[SevenNet-l3i5 (machine-learned potential)] Fe3Ni3AlSb in #38, (001) biaxial strain, ε = +0.75%: energy relative to the unstrained cell = 0.827 meV/atom, mean in-plane stress, positive in tension = 1.397 GPa
[HSE06@PBE] calcium fluoride in #225, (001) biaxial strain, ε = -3%: theoretical band gap = 9.58 eV; vs observed: unstrained CaF2 (Fm-3m): optical gap 11.11 eV (single crystal, synchrotron normal-incidence reflectance)
[DFT (LDA)] aluminium phosphide in #166: theoretical band gap = 0.58 eV; vs observed: AlP (F-43m): band gap 2.45 eV (300 K)
[r²SCAN+rVV10] In3GaSb4 in P-43m: Vickers hardness (empirical estimate) = 3.576 GPa, longitudinal speed of sound in a polycrystal = 3.724 km/s, transverse speed of sound in a polycrystal = 2.049 km/s, elastic Debye temperature = 211.6 K
[DFT-PBE] DyNiAs in #194: volume = 18.2 Å³ per atom
[DFT-PBE] PtCd2 in #225: volume = 22.3 Å³ per atom
[rev-vdW-DF2] NiBNP in #187, (0001) biaxial strain, ε = +2.4%: density of states within about 0.2 eV of the Fermi level = 0.582 states/eV per atom, energy relative to the unstrained cell = 25.73 meV/atom, mean in-plane stress, positive in tension = 12.14 GPa
[DFT-PBEsol] Cr3AlB4 in Pmmm, +3% uniaxial strain along [010]: theoretical band gap = 0.00 eV
[MACE-MPA-0 (machine-learned potential)] InAlO3 in #12: lowest optical phonon at the zone centre (negative if imaginary) = 78.74 cm⁻¹
[Stillinger-Weber (force field)] HgZn3Se2Te2 in #25, (001) biaxial strain, ε = +0.5%: volume = 26.9 Å³ per atom
[rev-vdW-DF2] WS2, sheet, +1% biaxial strain in its plane: work function = 5.86 eV
[revPBE] TiSTe, 2D slab, in-plane uniaxial ε = +1.5%, ⊥ shortest lattice translation: density of states within about 0.2 eV of the Fermi level = 0.295 states/eV per atom, energy relative to the unstrained cell = 1.330 meV/atom, uniaxial stress, positive in tension = 0.790 N/m
[DFT-PBEsol] antiperovskite Cu3PdN, +3% biaxial (110) strain at constant perpendicular cell length: density of states within about 0.2 eV of the Fermi level = 0.129 states/eV per atom, energy relative to the unstrained cell = 24.19 meV/atom, mean in-plane stress, positive in tension = 10.82 GPa
[PW91] fluorite cadmium(II) fluoride: mean electronic relative permittivity = 2.810, long-wavelength refractive index (mean over directions) = 1.676, birefringence (extraordinary less ordinary index) = 0.000; vs observed: electronic permittivity 2.4 (fluorite, 80 K), refractive index 1.56 (at 589 nm, 298 K)
[DFT-PBE] V6Ni6C in #227: largest spin moment on one atom = 0.000 μB
[PET-MAD-S 1.6 (machine-learned potential)] Pd3Ag3Sn2 in Pmm2, -0.8% biaxial strain in the (100) plane: energy relative to the unstrained cell = 1.166 meV/atom, mean in-plane stress, positive in tension = -1.316 GPa
[TPSS] Ti3Mo3C4Si2 in #156, (0001) biaxial strain, ε = +0.8%: density of states within about 0.4 eV of the Fermi level = 0.485 states/eV per atom
[DFT-PBEsol] PtNiSi2 in #6: density of states within about 0.4 eV of the Fermi level = 0.288 states/eV per atom
[SevenNet-l3i5+D3(BJ) (machine-learned potential)] zirconium nitride bromide, 2D slab, +1% in-plane biaxial strain: energy relative to the unstrained cell = 2.284 meV/atom, mean in-plane stress, positive in tension = 1.458 N/m
[PBE+D3(BJ)] WVS2Se2 in P-6m2, -2% uniaxial strain along [1-100]: magnetic moment = 0.12 μB per atom
[DFT-PBE] AlHf2TaO8 in #82: hole mass (harmonic mean over directions) = 1.964 m_e
[DFT-PBE] ScGa2Al3N6 in #156 (remark: doubtful): electron effective mass = 1.04 electron masses
[DFT-PBE] WRuIrCo in #47: density of states within about 0.2 eV of the Fermi level = 0.515 states/eV per atom, mean Fermi velocity = 4.753 10⁵ m/s
[DFT-PBE] HfTaC2 in #166, -1.5% biaxial (0001) strain at constant perpendicular cell length: theoretical band gap = 0.00 eV
[PBE+D3(BJ)] Al2Te3 in P-3m1, -2.4% uniaxial strain along [11-20]: volume = 26.4 Å³ per atom
[DFT-PBEsol] CaCuAlSb2 in #156, (0001) biaxial strain, ε = +1.5%: strain normal to the (0001) plane = -1.395 %
[DFT (r2SCAN)] tetragonal PbVO3, (110) biaxial strain, ε = +0.8%: strain normal to the (110) plane = -0.283 %
[MACE-MPA-0 (machine-learned potential)] CoPtFe2 in #10: bulk modulus = 190 GPa
[rigid-ion Morse (force field)] Ba2ZrTiO6 in #25, (001) biaxial strain, ε = -3% (remark: doubtful): volume = 13.3 Å³ per atom
[WC] Ag3In in #221, in the Mg3In lattice: density of states within about 0.2 eV of the Fermi level = 0.380 states/eV per atom, mean Fermi velocity = 10.68 10⁵ m/s
[DFT-PBEsol] HfSn3O6 in #123: lattice constant a = 4.096 Å, lattice constant c = 8.111 Å, density = 7.696 g/cm³, mean distance to the nearest neighbour = 2.197 Å, shortest distance from Hf to its first shell of neighbours = 2.048 Å, longest distance from Hf to its first shell of neighbours = 2.052 Å
[DFT-PBEsol] In6P5As in #115: electron effective mass = 0.03 electron masses